- PbSi2C3 in I-4m2: PBE0@PBE calculated minimum direct energy gap 2.590 eV
- Sc2GaN3 in No. 164, at a pressure of 3 GPa: GGA-PBEsol calculated minimum direct energy gap 1.968 eV
- 1T-hafnium diselenide, (0001) in-plane biaxial strain of +0.75%: r2SCAN0 calculated minimum direct energy gap 2.983 eV [lab value: unstrained HfSe2 (1T, P-3m1): smallest direct gap 2.02 eV (reflectivity)]
- Zr2HfSiO8 in Cmmm: GGA-PBEsol calculated minimum direct energy gap 2.439 eV
- GeTiO3 in No. 99: GGA-PBE calculated minimum direct energy gap 2.714 eV
- HgZn3S3Se in No. 156: PBE0@PBE calculated minimum direct energy gap 1.678 eV
- Sr2HfZrO6 in I4/m, +0.8% biaxial strain in the (001) plane: LDA calculated minimum direct energy gap 3.872 eV
- RbCl in Pm-3m, +1% biaxial strain in the (110) plane: HSE06@PBE calculated minimum direct energy gap 6.451 eV [lab value: unstrained RbCl (NaCl structure, Fm-3m): band gap 8.5 eV]
- CsCuMoS4 in No. 216: GGA-PBE calculated minimum direct energy gap 1.559 eV
- HfGeO4 (hafnium germanate) in No. 115, with the lattice vectors of HfZrO4: LDA calculated minimum direct energy gap 0.338 eV
- HfTiO4 in P-3m1: HSEsol calculated minimum direct energy gap 3.955 eV
- ZrSiO4 (zirconium silicate) in No. 65, with the lattice vectors of TiSiO4: GLLB-SC calculated minimum direct energy gap 3.656 eV
- ZrWO5 in No. 6: GGA-PBEsol calculated minimum direct energy gap 0.859 eV
- ordered GaAs0.5Sb0.5 in No. 26: mBJ calculated minimum direct energy gap 0.531 eV [lab value: GaAs0.5Sb0.5 (alloy, F-43m): band gap 0.81 eV]
- BO2N in No. 25: GW (G0W0 from PBE) calculated minimum direct energy gap 3.178 eV
- Cs2CuSbF6 in P4/mmm: r2SCAN+rVV10 calculated minimum direct energy gap 0.169 eV
- WMo3S5Se3 in No. 6: GFN1-xTB (tight binding) (remark: doubtful: it relaxed to a cell whose proportions differ from the given one's by over 8%) calculated minimum direct energy gap 1.435 eV
- Cu2GaScO4 in No. 164: GW (G0W0 from PBE) calculated minimum direct energy gap 2.861 eV
- ordered Hf0.25Ti0.75O2 in No. 21, ε = +2.25% along [100], all other strain components zero: GGA-PBEsol calculated minimum direct energy gap 2.196 eV
- NaLiClBr in No. 160, at a pressure of 1.5 GPa: GW (G0W0 from PBE) calculated minimum direct energy gap 7.156 eV
- ScIn3O6 in P-3m1, -0.8% uniaxial strain along [11-20]: GGA-PBE calculated minimum direct energy gap 1.211 eV
- trirutile-type magnesium tantalate, at a pressure of 12 GPa: revPBE calculated minimum direct energy gap 3.158 eV [lab value: MgTa2O6 (P42/mnm) at ambient pressure: band gap 4.28 eV (absorption edge in optical transmission)]
- CaGe2O5 in No. 2: GGA-PBEsol calculated minimum direct energy gap 2.376 eV
- Pb2ZrTiO6 (PZT 50/50) in No. 38: GGA-PBE calculated minimum direct energy gap 2.845 eV